| Crystal | Space group | Case | Functional | Remark | Result | experiment |
|---|---|---|---|---|---|---|
| tetragonal K2SrSnTe4 | I-42m, No. 121 | uniaxial [100] strain of +0.75% | PBEsol | - | calculated energy gap 0.84 eV | - |
| Ca3Pd2 | Immm | - | HSE06 | - | calculated energy gap 0.00 eV | - |
| triclinic Mo8FeW | P-1, No. 2 | - | BEEF-vdW | not the ground state | atomic volume 15.6 Å³ per atom | - |
| HfMoWC2 | R3m | - | HSEsol | - | density of electronic states g(E) within roughly 0.2 eV on either side of the Fermi level 0.492 states/eV per atom | - |
| rhombohedral Sc2ZnAl3 | R-3m, No. 166 | - | PBEsol | - | B0 92 GPa | - |
| triclinic CdHBr | P1, No. 1 | - | r2SCAN | - | average ε∞ 3.409; mean long-wavelength refractive index 1.846 | - |
| cubic SrTl | Pm-3m, No. 221 | - | PBEsol | - | atomic volume 32.6 Å³ per atom | volume = 32.58 Å³/atom (diffraction) |
| VMoSi2Ge2 | Cm | - | MS-PBEl | doubtful: it includes the strain energy of another functional's geometry | enthalpy of mixing ΔH_mix from the C2/m end members VMoSi4 and VMoGe4 24.72 meV per atom | - |